Calculated properties

Q: What does DFT-PBEsol give for ScTi₃N₄ (Cmmm)?
A: The intrinsic (phonon-limited) resistivity along the easy transport direction at 300 K is 17.65 μΩ·cm, the maximum-to-minimum directional resistivity ratio is 1.01, the phonon-limited electrical resistivity at 77 K from the Ziman formula is 1.23 μΩ·cm, the phonon-limited TCR at 300 K is 0.454 % per K, the τ_Drude(300 K) is 7.1 fs and the PBEsol plasma energy is 6.22 eV.
In experiments on Ti0.75Sc0.25N (alloy, Fm-3m), the plasma energy is 6.7 eV (film, spectroscopic ellipsometry).

Task: estimate the DFT (r2SCAN) result for ScMoSi (Pnma).
Answer: intrinsic (phonon-limited) resistivity along the easy transport direction at 300 K 21.62 μΩ·cm

Task: estimate the DFT-PBEsol result for MnFeCo₆ (P4/mmm).
Answer: intrinsic (phonon-limited) resistivity along the easy transport direction at 300 K 6.21 μΩ·cm, average current spin polarisation with electron–phonon scattering alone 91 %, magnitude of the mean spin polarization P of the phonon-limited conductivity 91 % and maximum current spin polarization in any direction (electron–phonon scattering only) 91 %

Q: What does DFT (r2SCAN) give for Tb2PdSb4 (P-4m2)?
A: The intrinsic (phonon-limited) resistivity along the easy transport direction at 300 K is 25.07 μΩ·cm, the maximum-to-minimum directional resistivity ratio is 6.70, the r2SCAN electron-phonon resistivity at 77 K in the Ziman approximation is 7.15 μΩ·cm, the phonon-limited (1/ρ)(dρ/dT) at T = 300 K from r2SCAN is 0.345 % per K, the Drude momentum relaxation time at T = 300 K calculated with r²SCAN is 8.2 fs and the r2SCAN plasma frequency is 4.14 eV.

Task: estimate the DFT-PBEsol result for Ti₂InC (P6₃/mmc).
Answer: intrinsic (phonon-limited) resistivity along the easy transport direction at 300 K 8.35 μΩ·cm, maximum-to-minimum directional resistivity ratio 4.71, phonon-limited electrical resistivity at 77 K from the Ziman formula 1.01 μΩ·cm, phonon-limited TCR at 300 K 0.430 % per K, τ_Drude(300 K) 34.3 fs and PBEsol plasma energy 3.55 eV

Task: estimate the DFT (r2SCAN) result for NiRh₂Zn₃ (P4/mmm).
Answer: intrinsic (phonon-limited) resistivity along the easy transport direction at 300 K 5.21 μΩ·cm, maximum-to-minimum directional resistivity ratio 1.42, r2SCAN electron-phonon resistivity at 77 K in the Ziman approximation 0.97 μΩ·cm, phonon-limited (1/ρ)(dρ/dT) at T = 300 K from r2SCAN 0.358 % per K, Drude momentum relaxation time at T = 300 K calculated with r²SCAN 27.4 fs and r2SCAN plasma frequency 5.56 eV

Task: estimate the DFT-PBEsol result for LaRuSi (P4/nmm).
Answer: intrinsic (phonon-limited) resistivity along the easy transport direction at 300 K 34.05 μΩ·cm, maximum-to-minimum directional resistivity ratio 1.43, phonon-limited electrical resistivity at 77 K from the Ziman formula 7.78 μΩ·cm, phonon-limited TCR at 300 K 0.358 % per K, τ_Drude(300 K) 8.9 fs and PBEsol plasma energy 3.58 eV

Q: What does DFT (r2SCAN) give for Ti4AlBN2 (P63/mmc)?
A: The intrinsic (phonon-limited) resistivity along the easy transport direction at 300 K is 27.00 μΩ·cm.

Q: What does DFT (r2SCAN) give for DyCd₂ (P6/mmm)?
A: The intrinsic (phonon-limited) resistivity along the easy transport direction at 300 K is 25.74 μΩ·cm.

Task: estimate the DFT-PBEsol result for TiSn₂ (Fddd).
Answer: intrinsic (phonon-limited) resistivity along the easy transport direction at 300 K 44.06 μΩ·cm, maximum-to-minimum directional resistivity ratio 2.04, phonon-limited electrical resistivity at 77 K from the Ziman formula 9.82 μΩ·cm, phonon-limited TCR at 300 K 0.356 % per K, τ_Drude(300 K) 7.3 fs and PBEsol plasma energy 3.55 eV

Q: What does DFT-PBEsol give for KCu4Se3 (P4/mmm)?
A: The intrinsic (phonon-limited) resistivity along the easy transport direction at 300 K is 57.12 μΩ·cm, the maximum-to-minimum directional resistivity ratio is 4.46, the phonon-limited electrical resistivity at 77 K from the Ziman formula is 16.85 μΩ·cm, the phonon-limited TCR at 300 K is 0.343 % per K, the τ_Drude(300 K) is 11.5 fs and the PBEsol plasma energy is 2.35 eV.

Q: What does DFT (r2SCAN) give for Sm₃Cu₄Ge₄ (Immm)?
A: The intrinsic (phonon-limited) resistivity along the easy transport direction at 300 K is 16.10 μΩ·cm.

Task: estimate the DFT (r2SCAN) result for Ti₄CuGa₅ (P4/m).
Answer: intrinsic (phonon-limited) resistivity along the easy transport direction at 300 K 42.46 μΩ·cm

Task: estimate the DFT-PBEsol result for InZr3N2 (P63/mmc).
Answer: intrinsic (phonon-limited) resistivity along the easy transport direction at 300 K 94.20 μΩ·cm, maximum-to-minimum directional resistivity ratio 1.05, phonon-limited electrical resistivity at 77 K from the Ziman formula 9.80 μΩ·cm, phonon-limited TCR at 300 K 0.421 % per K, τ_Drude(300 K) 7.7 fs and PBEsol plasma energy 2.57 eV

Task: estimate the DFT (r2SCAN) result for ThSbSe (P4/nmm).
Answer: intrinsic (phonon-limited) resistivity along the easy transport direction at 300 K 13.77 μΩ·cm

Task: estimate the DFT (r2SCAN) result for La₂YO₃ (P3̄m1).
Answer: intrinsic (phonon-limited) resistivity along the easy transport direction at 300 K 48.75 μΩ·cm